SCAN+rVV10 predicts that tetragonal Sc$_{2}$SbTe in P4/mmm has a volume per atom of 25.2 A^3/atom.

r2SCAN gives rhombohedral ordered Si$_{0.5}$Ge$_{0.125}$Sn$_{0.375}$ in R3m (+1% biaxial strain in the (0001) plane) a volume per atom of 26.0 A^3/atom.

r2SCAN predicts that trigonal YInGa$_{2}$N$_{4}$ in P3m1 has a volume per atom of 14.1 A^3/atom.

r2SCAN gives monoclinic Pb$_{3}$ZnSTe$_{2}$Se in Pm a volume per atom of 31.4 A^3/atom.

vdW-DF3-opt2 predicts that wurtzite beryllium oxide has a volume per atom of 7.0 A^3/atom. When BeO (P63mc) is measured, the volume is 6.90 Å³/atom (diffraction).

r2SCAN predicts that tetragonal Lu$_{2}$NbPO$_{8}$ in P$\bar{4}$2m has a volume per atom of 11.1 A^3/atom.

PET-OMat-S (machine-learned potential) predicts that tetragonal RuIn$_{3}$ in P4$_{2}$/mnm (+1.2% biaxial strain in the (110) plane) has a volume per atom of 23.5 A^3/atom.

HSE06+D3 predicts that trigonal ordered In$_{0.25}$Ga$_{0.75}$Te$_{0.75}$Se$_{0.25}$ in P3m1 (+1.5% biaxial strain in the (0001) plane) has a volume per atom of 31.3 A^3/atom.